Within PBEsol, Sn_Cr in manganese chromite [F-43m] (1 in 8) is found to have an a-axis length of 8.437 Å, a mean dopant–neighbour distance over the 6 closest atoms of 2.099 Å and a lattice volume change on a per-atom basis of 2.758 %.

Sc substituting for Ti in HfTiCo2Sb2 [R3m] (14.3% Sc) was studied in PBEsol, where its a-axis length equals 4.188 Å, its lattice constant c equals 20.54 Å, its mean dopant–neighbour distance over the 4 closest atoms equals 2.630 Å and its lattice volume change on a per-atom basis equals 0.742 %.

Within rev-vdW-DF2, MoSeTe [Cm] is found to have an a-axis length of 27.91 Å, a b of 3.417 Å, a lattice constant c of 5.909 Å and a lattice angle β of the conventional cell of 102.0 deg.

HfSn₂S₅Se [P3m1] was studied in r2SCAN+D3(BJ), where its a-axis length equals 3.673 Å and its lattice constant c equals 17.91 Å.

Within PBEsol, indium gallium phosphide (InGa₂P₃) [P3m1] is found to have an a-axis length of 3.947 Å and a lattice constant c of 9.700 Å.

As measured, Al2SiO5 (Pnnm) has a = 7.799, b = 7.905, c = 5.559 Å (295 K, diffraction, on the paper's own axes). Within r2SCAN, andalusite (Al₂SiO₅) is found to have an a-axis length of 7.783 Å, a b of 7.892 Å and a lattice constant c of 5.558 Å.

Cd_Al in aluminum (1 in 27) was studied in r2SCAN, where its a-axis length equals 4.015 Å, its mean dopant–neighbour distance over the 12 closest atoms equals 2.874 Å and its lattice volume change on a per-atom basis equals 1.601 %.

Within PBEsol, SnSi₅Ge₅C [Pm] is found to have an a-axis length of 6.649 Å, a b of 3.826 Å and a lattice constant c of 9.525 Å.

B_C in Ti₂CN [I4₁/amd] (12.5% B) was studied in PBE, where its a-axis length equals 4.292 Å, its lattice constant c equals 8.616 Å, its mean dopant–neighbour distance over the 6 closest atoms equals 2.171 Å and its lattice volume change on a per-atom basis equals 0.637 %.

As_Si in cubic trivanadium silicide (25% As) was studied in PBE, where its a-axis length equals 4.711 Å, its mean dopant–neighbour distance over the 12 closest atoms equals 2.662 Å and its lattice volume change on a per-atom basis equals 0.564 %.

scandium gallium nitride (Sc₅GaN₆) [P2/m] was studied in PBE, where its a-axis length equals 5.513 Å, its b equals 3.169 Å, its lattice constant c equals 7.752 Å, its mass density equals 4.643 g/cc, its mean nearest-neighbor separation equals 2.222 Å and its average distance between Ga and its 6 nearest neighbours equals 2.225 Å.

Measurements on CaSi2 (P-3m1) find a = 3.85, c = 5.2 Å (diffraction). Within PBE, EuGe2-type calcium disilicide [P-3m1] is found to have an a-axis length of 3.895 Å and a lattice constant c of 4.927 Å.

Experiment gives IrO2 (P42/mnm) a = 4.5, c = 3.15 Å (C4 (rutile) type). rutile-type iridium oxide was studied in PBE, where its a-axis length equals 4.540 Å and its lattice constant c equals 3.189 Å.

Within LDA, Cd2Mg2S3Se [Pmm2] is found to have an a-axis length of 4.083 Å, a b of 4.085 Å and a lattice constant c of 11.40 Å.

Within r2SCAN, tantalum tungsten nitride (TaW₂N₃) [Pm] is found to have an a-axis length of 2.884 Å, a b of 2.889 Å, a lattice constant c of 7.646 Å, a mass density of 15.67 g/cc, a mean nearest-neighbor separation of 2.201 Å and an average distance between N and its 6 nearest neighbours of 2.206 Å.

ordered Ge₀.₇₅Si₀.₂₅O₂ [P2] was studied in r2SCAN, where its a-axis length equals 4.256 Å, its b equals 5.260 Å and its lattice constant c equals 4.706 Å.

Within PBE, ordered Sn₀.₁₂₅Ge₀.₂₅Si₀.₆₂₅ [R3m] is found to have an a-axis length of 4.017 Å and a lattice constant c of 39.46 Å.

intermetallic La₂MnGa₆ [Fm-3m] was studied in PBEsol, where its a-axis length equals 8.881 Å, its mass density equals 7.122 g/cc, its mean nearest-neighbor separation equals 2.640 Å and its minimum distance between any two atoms equals 2.493 Å.

lead tin sulfide (Pb₃Sn₂S₅) [C2/m] was studied in r2SCAN, where its a-axis length equals 13.87 Å, its b equals 4.180 Å and its lattice constant c equals 10.24 Å.

Mg_Ga in ordered Ga₀.₂₅In₀.₇₅N [P-43m] (1 in 4) was studied in PBEsol, where its a-axis length equals 4.870 Å, its mean dopant–neighbour distance over the 4 closest atoms equals 2.096 Å and its lattice volume change on a per-atom basis equals 0.869 %.

Within PBEsol, iron gallium telluride (FeGa₂Te₄) [P-42m] (remark: not the ground state) is found to have an a-axis length of 5.853 Å and a lattice constant c of 5.956 Å.

Within rev-vdW-DF2, ScGe2SbTe5 [P3m1] is found to have an a-axis length of 4.215 Å and a lattice constant c of 17.06 Å.

As measured, BN (P63mc) has a = 2.553, c = 4.228 Å (wurtzite, XRD) and a density of 3.48 g/cm³ (wurtzite, 300 K). Within PBEsol, w-boron nitride [P6₃mc] is found to have an a-axis length of 2.542 Å, a lattice constant c of 4.205 Å, a mass density of 3.502 g/cc, a mean nearest-neighbor separation of 1.560 Å and a minimum distance between any two atoms of 1.560 Å.

Ca_Sr in B2 SrCd (1 in 16) was studied in r2SCAN, where its a-axis length equals 4.027 Å, its mean dopant–neighbour distance over the 8 closest atoms equals 3.415 Å and its lattice volume change on a per-atom basis equals -0.972 %.